* CuNbO3 in C2/m: DFT (PBEsol) average volume per atom 13.8 Å^3/atom; vs experiment: volume 13.54 Å³/atom (diffraction)
* CaZnSi₂ in R3̄m: DFT (r2SCAN) average volume per atom 19.7 Å^3/atom
* HfMo2O8 in P-3m1, -3.6% biaxial strain in the (0001) plane: HSE06+D3 average volume per atom 16.2 Å^3/atom
* MgZnGeSe3S in P1: WC average volume per atom 23.5 Å^3/atom
* TiCoSb in P4/nmm: HISS+SOC average volume per atom 15.6 Å^3/atom
* Zr2NiAl in Pmm2: hybrid DFT (HSE06) average volume per atom 18.0 Å^3/atom
* FeNiP in P6̄2m: DFT (r2SCAN) average volume per atom 11.1 Å^3/atom
* LaAuGa6 in P4/mmm, at 15 GPa: DFT (PBEsol) average volume per atom 16.9 Å^3/atom
* Ba6HfO8 in Fm-3m: DFT (LDA) average volume per atom 19.8 Å^3/atom
* TiMoSi₂C₄ in P3m1: PET-OMat-S (machine-learned potential) average volume per atom 11.8 Å^3/atom
* In₃AlP₃Sb in R3m: PET-OMAD-S (machine-learned potential) average volume per atom 26.1 Å^3/atom
* SnGe₄ in R3m: hybrid DFT (HSE06) average volume per atom 25.3 Å^3/atom